Calculated properties

Calculations on PtAgCuAl (Pmmm) (-0.5% [010] uniaxial strain) with TPSS yield a density of states within about 0.2 eV of the Fermi level of 0.368 states/eV per atom and a mean Fermi velocity of 7.245 10⁵ m/s.
Calculations on demicheleite-(Br) (BiSBr) (Pnma) (+3.6% [010] uniaxial strain) with PBE+D3(BJ) (remark: doubtful) yield a hole mass (harmonic mean over directions) of 1.344 m_e.
With GGA-PBEsol, we obtain for Ga2Al2PAs3 (P-4m2) (remark: doubtful) a mean electronic relative permittivity of 10.98 and a long-wavelength refractive index (mean over directions) of 3.313.
With GGA-PBEsol, we obtain for tetragonal PbVO3 (ε_biax = +1.6% in the (110) plane) a density of states within about 0.2 eV of the Fermi level of 0.337 states/eV per atom, a spin polarisation near the Fermi level of 99.98 %, a largest spin moment on one atom of 0.965 μB, an energy relative to the unstrained cell of 2.430 meV/atom and a mean in-plane stress, positive in tension of 2.365 GPa.
Calculations on HfSn2GeO8 (Cmm2) (-1.5% [100] uniaxial strain) with LDA yield a longest distance from Ge to its first shell of neighbours of 1.926 Å and a mean transverse strain of 0.302 %.
In the lab, unstrained BaTiO3 (Amm2) shows a volume of 12.87 Å³/atom (diffraction). With rigid-ion Morse (force field), we obtain for orthorhombic BaTiO3 (ε_biax = -2% in the (001) plane) (remark: doubtful) a volume of 12.5 Å³/atom.
Calculations on Mo4AlSe8 (F-43m) with MACE-MPA-0 (machine-learned potential) yield a formation energy of -0.64 eV/atom.
Calculations on Ba2Mn3As2O2 (I-4m2) (-3% [110] uniaxial strain) with GGA-PBE (remark: doubtful) yield a spin polarisation near the Fermi level of -43.69 %.